Computed values

1. I1 O3 (P$\bar{1}$, no. 2): r2SCAN+D4 formation energy -0.1 eV/atom
2. Ag2 Mn1 Se4 Si1 (Pc, no. 7): r2SCAN formation energy -0.5 eV/atom
3. N1 Ni2 W3 (P4$_{1}$32, no. 213): r2SCAN formation energy -0.2 eV/atom
4. Sc9Ga3O2 (P-3m1): r2SCAN formation energy -1.3 eV/atom
5. Ta5 W4 (I4/mmm, no. 139): r2SCAN formation energy -0.1 eV/atom
6. Al1 O3 Sb1 (R$\bar{3}$, no. 148): r2SCAN+rVV10 formation energy -2.4 eV/atom
7. Ga2 O7 Zn4 (P6$_{3}$/mmc, no. 194): r2SCAN formation energy -1.8 eV/atom
8. SbS2 (C2/m): r2SCAN+rVV10 formation energy -0.3 eV/atom
9. Au3 La3 Sb4 (I$\bar{4}$3d, no. 220): r2SCAN+rVV10 formation energy -1.1 eV/atom
10. LiTi4N4 (I4/m): r2SCAN formation energy -1.7 eV/atom
11. Bi4 S2 Se1 (R$\bar{3}$m, no. 166): rev-vdW-DF2 formation energy -0.3 eV/atom
12. Ruddlesden-Popper Sr$_{2}$TiO$_{4}$ (I4/mmm, no. 139): r2SCAN formation energy -3.3 eV/atom; vs observed: formation enthalpy -2288 kJ/mol, or -3.387 eV/atom (298 K, Kubaschewski's thermochemical tables)
13. perovskite SrCoO$_{3}$: r2SCAN formation energy -1.9 eV/atom
14. ferroelectric LiTaO3 (R3c): r2SCAN+D4 formation energy -3.0 eV/atom; vs observed: formation enthalpy -1419.2 kJ/mol (hexagonal, 298 K)
15. Y4Co4Ga (C2/m): r2SCAN formation energy -0.2 eV/atom
16. Pb3Dy14S24 (C2): HSE06 formation energy -2.0 eV/atom
17. MgAl2S4 (Fd-3m): r2SCAN formation energy -1.4 eV/atom
18. Cd1 Cu2 Se2 Sn1 Te2 (Fmm2, no. 42): r2SCAN+rVV10 formation energy -0.3 eV/atom
19. N1 O1 Ti2 (R$\bar{3}$m, no. 166): r2SCAN formation energy -2.3 eV/atom
20. kesterite Cu$_{2}$ZnSiS$_{4}$ (I$\bar{4}$, no. 82): r2SCAN+rVV10 formation energy -0.7 eV/atom
21. Ca1 Ni2 Sn1 (Pmma, no. 51): r2SCAN formation energy -0.3 eV/atom
22. Ge1 Hf1 Rh1 (P$\bar{6}$2m, no. 189): r2SCAN formation energy -0.9 eV/atom
23. Cu1 Li3 O12 V4 (C2, no. 5): r2SCAN+rVV10 formation energy -2.4 eV/atom
24. Gd2ScNbO7 (Imma): r2SCAN formation energy -3.6 eV/atom
25. Bi2 Sn1 Sr2 (Immm, no. 71): r2SCAN+rVV10 formation energy -0.8 eV/atom
26. BaGa2O(PO4)2 (C2): r2SCAN+U formation energy -2.6 eV/atom
27. Ca1 Ga2 Se4 (Fddd, no. 70): r2SCANh formation energy -1.2 eV/atom
28. EuGe2-type CaSi$_{2}$: r2SCAN formation energy -0.4 eV/atom; vs observed: CaSi2 (R-3m): formation enthalpy -0.52181 eV/atom
29. SrReN3 (P21/c): r2SCAN+rVV10 formation energy -0.7 eV/atom
30. Au1 O2 Rb1 (Cmcm, no. 63): r2SCAN formation energy -0.9 eV/atom
31. As1 In3 P2 (Imm2, no. 44): r2SCAN formation energy -0.4 eV/atom
32. Hf8N5 (P-4m2): r2SCAN formation energy -1.5 eV/atom